[r2SCAN+rVV10] Co10Pt5Ni (space group No. 6) (remark: doubtful: it includes the strain energy of another functional's geometry): formation enthalpy = -0.1 eV/atom
[SevenNet-0+D3(BJ) (machine-learned potential)] ScGaO3 (space group No. 12): formation enthalpy = -2.8 eV/atom
[GGA-PBE] Ru2Co3Al5 (space group No. 187): volume = 14 Å³/atom
[DFT-LDA] zinc-blende HgSe (space group F-43m): volume = 28 Å³/atom [experiment: volume = 28.07 Å³/atom (diffraction)]
[CHGNet 0.3.0 (machine-learned potential)] inverse Heusler Mn2CoGe (space group No. 216): volume = 12 Å³/atom
[HSE] ScSbSeTe2, atomically thin sheet, at the lattice parameters of AsSbSeTe2: ionization energy = 5.5 eV
[GGA-PBE] Ga2ZrWO8 (space group Amm2): conduction-band effective mass = 0.96 m₀
[SevenNet-0 (machine-learned potential)] Co2NiMn (space group No. 139) (remark: doubtful: it relaxed to a cell whose proportions differ from the given one's by over 8%): bulk modulus B = 101 GPa
[LDA+U] CdO (space group No. 129) (remark: doubtful): density of states N(E) averaged over approximately EF ± 0.4 eV = 0.134 states/eV per atom
[DFT-LDA] WVN2 (space group No. 164): density of states N(E) averaged over approximately EF ± 0.2 eV = 0.480 states/eV per atom, average Fermi velocity = 5.024 10⁵ m/s
[TPSS] Cs2AuCoF6 (space group No. 225), at the lattice parameters of Cs2AgCoF6: density of states N(E) averaged over approximately EF ± 0.2 eV = 0.988 states/eV per atom, spin polarization P close to the Fermi level = -68.42 %, largest local magnetic moment (spin contribution) = 2.562 μ_B
[PBE+D3(BJ)] 3C-SiC (space group F-43m), -0.5% uniaxial strain along [001]: volume = 10 Å³/atom [experiment: unstrained SiC (F-43m): volume = 10.35 Å³/atom (diffraction)]
[PET-OMat-S (machine-learned potential)] CsYHgSe3 (space group No. 63), biaxially strained by +2% in the (001) plane, cell otherwise fixed: strain energy per atom = 3.922 meV atom⁻¹, avg. in-plane stress (+ = tension) = 0.918 GPa
[PW91] Ba2PbGeF12 (space group No. 12), -1.5% axial strain in the [010] direction: conduction-band effective mass = 1.33 m₀
[GGA-PBEsol] cubic perovskite PbTiO3, relaxed from Pmmm: min. optical phonon freq. at Γ (imag. as negative) = -147.9 1/cm, average ε∞ = 8.637 [experiment: PbTiO3 (P4mm): electronic permittivity = 7 (300 K)]
[DFT-LDA] CuAsF4 (space group No. 166): formation enthalpy = -1.6 eV/atom
[optB88-vdW] NbNiSi (space group No. 216): min. optical phonon freq. at Γ (imag. as negative) = 248.1 1/cm
[SevenNet-0 (machine-learned potential)] Cu2TiSnO6 (space group No. 146): volume = 11 Å³/atom
[MACE-MPA-0 (machine-learned potential)] MnTe (space group No. 194), biaxially strained by +1.5% in the (11-20) plane, cell otherwise fixed: strain energy per atom = 2.549 meV atom⁻¹, avg. in-plane stress (+ = tension) = 1.131 GPa
[GGA-PBE] BaNbO2S (space group No. 123): min. optical phonon freq. at Γ (imag. as negative) = -65.28 1/cm
[GGA-PBEsol] Ba2ZnMoO6 (space group No. 225), under 4 GPa: volume = 13 Å³/atom
[GGA-PBEsol] GaAlPSb (space group No. 156): min. optical phonon freq. at Γ (imag. as negative) = 48.17 1/cm
[GGA-PBEsol] AsGaN2 (space group P3m1), on the lattice of InGaN2: average nearest-neighbor distance ⟨dNN⟩ = 2.001 Å, mean distance d_avg of the 4 nearest atoms from the As site = 2.144 Å
[GGA-PBEsol] Cd3Se2Te (space group No. 71): volume = 24 Å³/atom